Calculated properties

HSEsol predicts that PdSc24Te11S24 (Pmmm) has a cell volume per atom of 24 A^3/atom.
r2SCAN meta-GGA gives Ni31Si12 (P321) a cell volume per atom of 11 A^3/atom. As measured, it has a volume of 11.01 Å³/atom (diffraction).
r²SCAN+rVV10 gives InCl (Pm-3m) a cell volume per atom of 27 A^3/atom. Measurements on InCl (P213) find a volume of 29.56 Å³/atom (diffraction).
r²SCAN+U predicts that Mg4InV3P16O48 (P-1) has a cell volume per atom of 12 A^3/atom.
r2SCAN meta-GGA gives HoCoGa5 (P4/mmm) a cell volume per atom of 17 A^3/atom.
HSE06 hybrid DFT gives MgZnGaS3Cl (Pc) a cell volume per atom of 22 A^3/atom.
r2SCAN meta-GGA gives PdAu9Ta12N10 (Pm) a cell volume per atom of 13 A^3/atom.
r2SCAN meta-GGA gives CaAuGa (Pnma) a cell volume per atom of 21 A^3/atom. Experimentally, it has a volume of 21.31 Å³/atom (diffraction).
r²SCAN+U predicts that CsBa7Cu4(AsO4)7(SO4) (Pm) has a cell volume per atom of 18 A^3/atom.
r2SCAN meta-GGA gives Sr3Sc2O5Te (P4/mmm) a cell volume per atom of 17 A^3/atom.
r2SCAN meta-GGA predicts that Ti8Ru16Si8H (Imm2) (NSP calculation) has a cell volume per atom of 13 A^3/atom.
r2SCAN meta-GGA gives Be4ZrN4 (Cmcm) a cell volume per atom of 8 A^3/atom.